DFT results

HfMoS2Te2 [P3m1] / PBEsol+DMFT / calculated band gap 0.00 eV
intermetallic HfTiMoPd [P4mm] / LDA+SOC / calculated band gap 0.00 eV
InAl4P4Sb [R3m], +3% biaxial (0001) strain at constant perpendicular cell length / r2SCAN-L / calculated band gap 0.88 eV
TiVPtS6 [Cm] / PBEsol+SOC / calculated band gap 0.00 eV
fcc Ar [Fm-3m] / mTASK / calculated band gap 14.61 eV; vs experiment: band gap = 14.16 eV (solid)
intermetallic Hg2Y3 [P4/mmm], under an applied pressure of 6 GPa / HSE / calculated band gap 0.00 eV
NaP3O8 [C2/m], uniaxial strain ε = -1% along [001] / GW (G0W0@HSE06) / calculated band gap 8.69 eV
H4PbAsCl3 [R3] / HSE / calculated band gap 2.70 eV
Na3AuS2 (sodium gold sulfide) [R32], fixed Ag3AuS2 cell / HSE (remark: doubtful: a control may not isolate what it is meant to, or may not be quite as described) / calculated band gap 3.27 eV
alpha-CO, under an applied pressure of 2 GPa / r²SCAN / calculated band gap 6.12 eV
thortveitite-type In2Ge2O7 [C2/m], biaxial ε∥ = -1.2%, (100) plane / HSE / calculated band gap 3.97 eV; vs experiment: unstrained In2Ge2O7 (C2/m): band gap = 4.43 eV
CdTe (cadmium telluride) [P-3m1] / HSE06+D3(BJ) / calculated band gap 1.61 eV; vs experiment: CdTe (phase not stated): band gap = 1.5 eV (bulk crystal)
In3GaAs3Bi [Cm] / TASK / calculated band gap 0.00 eV
SrVNiAs2 [I-4m2] / HSE / calculated band gap 0.00 eV
intermetallic CsNaMgPb [Ama2], uniaxial strain ε = -0.75% along [001] / r²SCAN / calculated band gap 0.00 eV
MnC18N5H16O4 [P-1], uniaxial strain ε = +3% along [001] / GW (G0W0@r2SCAN) / calculated band gap 3.40 eV
intermetallic TaW4Cr4 [I4/mmm], biaxial ε∥ = +1%, (001) plane / GGA-PBEsol / calculated band gap 0.00 eV
Ga3B3N4As2 [Amm2] / HSE06+D3(BJ) / calculated band gap 0.00 eV
AsSI [P-1] / DD-r2SCANH / calculated band gap 2.08 eV
In2Se (indium selenide) [Pn-3m] / r²SCAN / calculated band gap 0.00 eV
Co4SSe2Te [C222] / HSE / calculated band gap 0.00 eV
Sr3Bi2O8 (strontium bismuth oxide) [R-3m] / HSE / calculated band gap 2.89 eV
In2C3N6 [C2/m] / GGA-PBEsol / calculated band gap 1.08 eV
cubic K3AlF6, biaxial ε∥ = -1%, (001) plane / evGW@r2SCAN / calculated band gap 11.94 eV
intermetallic Fe2Au6Cu [C2/m] / PBEsol+DMFT / calculated band gap 0.00 eV
intermetallic Pd8InSn2 [C2/m], fixed Au8InSn2 cell / HSE03 / calculated band gap 0.00 eV
K2TeBr4I2 [C2/m] / HSE / calculated band gap 2.58 eV
Pb3MgS4 (lead magnesium sulfide) [P4/mmm] / SCAN0 / calculated band gap 1.70 eV
Cu4AlGaO7 (copper aluminum gallium oxide) [P6_3/mmc] / revTPSS / calculated band gap 0.00 eV
Pb4GeSe5 [I4] / DFT-LDA / calculated band gap 0.66 eV; vs experiment: Pb4GeSe5 (alloy, Fm-3m): band gap = 0.35 eV (300 K)
Zr4AsP3 [Pm-3m], on the lattice of Am4AsP3 / HSE / calculated band gap 0.00 eV
SrMg3PbN4 (strontium magnesium lead nitride) [P-1], ordered P1 structure with 27% unlike-atom pairs / B1WC (remark: doubtful: a label or description may not fit the structure that was computed) / calculated band gap 1.57 eV